First-principles data

[r2SCAN+SOC] WRuIr2 [Amm2]: E_f = -0.34 eV per atom
[PET-OMAD-S (machine-learned potential)] MoCuAl [I4mm]: E_f = -0.03 eV per atom
[DFT-r2SCAN] YCuS2 [P-421m]: E_f = -1.59 eV per atom
[DFT-PBEsol] hexagonal V3GaC2 [P63/mmc, hexagonal]: E_f = -0.61 eV per atom
[r2SCAN+rVV10] monoclinic SnLa2TiO6 [P21/c, monoclinic] (remark: doubtful: it includes the strain energy of another functional's geometry): E_f = -3.10 eV per atom
[DFT-PBEsol] orthorhombic Cs2SiP2 [Ibam, orthorhombic]: E_f = -0.53 eV per atom
[DFT-r2SCAN] Fe2P-type Pt2Ge [P-62m]: E_f = -0.36 eV per atom
[DFT-r2SCAN] CaMg2Y3Te3Se3 [Cm]: E_f = -1.58 eV per atom
[MS1] tetragonal Ba4SbTe2Br [I4/mmm, tetragonal]: E_f = -1.82 eV per atom
[DFT-r2SCAN] orthorhombic Mg5CdTeS2Se3 [Pmm2, orthorhombic]: E_f = -1.27 eV per atom
[DFT-PBEsol] orthorhombic CaZn2GaAl [Imm2, orthorhombic]: E_f = -0.34 eV per atom
[MACE-MPA-0 (machine-learned potential)] triclinic RbAlBr3Cl3 [P1, triclinic]: E_f = -1.35 eV per atom
[rVV10] rhombohedral ordered AlP0.875As0.125 [R3m, rhombohedral] (remark: doubtful: it includes the strain energy of another functional's geometry): E_f = -0.65 eV per atom
[r2SCAN-L] orthorhombic Ba2HfTiRh2P4 [C222, orthorhombic]: E_f = -1.15 eV per atom
[DFT-PBEsol] tetragonal Ti2TaCu [P4/mmm, tetragonal]: E_f = -0.02 eV per atom
[DFT-HSE06] hexagonal Mg2Cu [P63/mmc, hexagonal] (remark: doubtful: it includes the strain energy of another functional's geometry): E_f = -0.04 eV per atom [experimental value: Mg2Cu (Fddd): formation enthalpy = -29 kJ/mol (by calorimetry)]
[DFT-PBEsol] L12 Fe3Pt: E_f = -0.03 eV per atom
[mBEEF] monoclinic ScNbO4 [C2/m, monoclinic] (remark: doubtful: it includes the strain energy of another functional's geometry): E_f = -3.38 eV per atom
[PET-MAD-S 1.6+D3(BJ) (machine-learned potential)] orthorhombic ordered In0.6Al0.4As [Imm2, orthorhombic]: E_f = -0.45 eV per atom
[DFT (LDA)] orthorhombic Ag2ZnSiS2Se2 [Fmm2, orthorhombic]: E_f = -0.43 eV per atom
[SCAN] cubic ZnTiIrGa [F-43m, cubic]: E_f = -0.64 eV per atom
[WC] tetragonal ordered Ga0.2Al0.8P [I-4m2, tetragonal] (remark: doubtful: it includes the strain energy of another functional's geometry): E_f = -0.56 eV per atom
[rev-vdW-DF2] LuIrSi3 [I4mm]: E_f = -0.62 eV per atom
[SCAN] ZrCuGa [P-6m2]: E_f = -0.58 eV per atom
[HSE06+D3(BJ)] monoclinic LiSe8 [C2/m, monoclinic]: E_f = -0.03 eV per atom
[DFT-PBEsol] W3Mo [Pm-3n]: E_f = 0.11 eV per atom
[DFT-HSE06] orthorhombic CdZnHg2STe3 [Amm2, orthorhombic]: E_f = -0.43 eV per atom
[DFT-PBEsol] orthorhombic InGa3As2Sb2 [Amm2, orthorhombic]: E_f = -0.15 eV per atom
[rVV10] monoclinic PdGeTe4 [P2/m, monoclinic] (remark: doubtful: it relaxed to a cell whose proportions differ from the given one's by over 8%): E_f = -0.09 eV per atom
[DFT (LDA)] hexagonal Mg3Sr3As4P2 [P-62m, hexagonal] (remark: doubtful: it includes the strain energy of another functional's geometry): E_f = -0.80 eV per atom
[DFT-HSE06] monoclinic InTaTe4 [P2/c, monoclinic]: E_f = -0.23 eV per atom
[DFT-r2SCAN] orthorhombic Zn3TeS2 [I212121, orthorhombic]: E_f = -0.61 eV per atom